Sb4Se3Te3 (space group Pm) was studied in PBE+D3(BJ), where its a equals 11.66 Å, its length of lattice vector b equals 4.110 Å and its unit-cell parameter c equals 12.21 Å.
Within PBEsol, carbon on the nitrogen site (CN) (next to 2 Ge and 1 Si) in ordered Ge1.5Si1.5N4 (space group R3) (1 out of 16) is found to have an a of 9.410 Å, a unit-cell parameter c of 5.797 Å, a mean dopant-site bond length (CN = 3) of 1.863 Å and an atomic volume change ΔΩ/Ω0 of 1.076 %.
B substituting for C (site 2 of 6) in NbSi2C3 (space group P3m1) (16.7% B) was studied in LDA, where its a equals 3.145 Å, its unit-cell parameter c equals 16.26 Å, its mean dopant-site bond length (CN = 4) equals 2.070 Å and its atomic volume change ΔΩ/Ω0 equals 1.741 %.
Within PBEsol, boron on the carbon site (BC) (site 2 of 5) in silicon carbide (space group P3m1) (1 out of 20) is found to have an a of 3.086 Å, a unit-cell parameter c of 12.69 Å, a mean dopant-site bond length (CN = 4) of 1.948 Å and an atomic volume change ΔΩ/Ω0 of 1.087 %.
Zr substituting for Ta (next to 2 As and 4 P) in Ta2AsP (space group Imm2) (1 in 18) was studied in PBE, where its a equals 3.387 Å, its length of lattice vector b equals 3.425 Å, its unit-cell parameter c equals 11.63 Å, its mean dopant-site bond length (CN = 6) equals 2.631 Å and its atomic volume change ΔΩ/Ω0 equals 0.830 %.
Within PBEsol, Re1 S1 Te1 (space group F-43m) is found to have an a of 10.01 Å, a mass density of 9.159 g/cm³, a mean NN distance of 2.482 Å and a minimum atomic pair distance r_min of 2.331 Å. As measured, Re1 S1 Te1 (F-43m) has a = 10.057 Å (diffraction).
Lead on the gallium site (PbGa) (site 1 of 3) in ordered In0.5Ga0.5Sb (space group P3m1) (16.7% Pb substitution) was studied in PBEsol, where its a equals 4.511 Å, its unit-cell parameter c equals 22.24 Å, its mean dopant-site bond length (CN = 4) equals 2.959 Å and its atomic volume change ΔΩ/Ω0 equals 3.275 %.
Co1 Ge1 Pt1 Si1 (space group P4mm) was studied in PBEsol, where its a equals 3.287 Å, its unit-cell parameter c equals 4.985 Å, its mass density equals 10.94 g/cm³, its mean NN distance equals 2.372 Å and its minimum atomic pair distance r_min equals 2.324 Å.
Within PBE+D3(BJ), S6 Sn2 V1 (space group C2/m) is found to have an a of 12.73 Å, a length of lattice vector b of 3.535 Å, a unit-cell parameter c of 8.461 Å, a mass density of 4.294 g/cm³, a mean NN distance of 2.466 Å and a lattice angle β of the conventional cell of 102.5 degrees.
In substituting for Si (site 2 of 2) in GeSi5N8 (space group I-4) (1 in 10) was studied in PBE, where its a equals 6.618 Å, its unit-cell parameter c equals 6.773 Å, its mean dopant-site bond length (CN = 4) equals 2.104 Å and its atomic volume change ΔΩ/Ω0 equals 4.457 %.
Within r²SCAN, Ge1 Hf1 O8 Sn2 (space group Immm) is found to have an a of 6.265 Å, a length of lattice vector b of 6.628 Å and a unit-cell parameter c of 6.670 Å.
In substituting for Nb in NbTa3O8 (space group P4/mmm) (1 in 4) was studied in PBE, where its a equals 3.503 Å, its unit-cell parameter c equals 11.46 Å, its mean dopant-site bond length (CN = 8) equals 2.999 Å and its atomic volume change ΔΩ/Ω0 equals 11.90 %.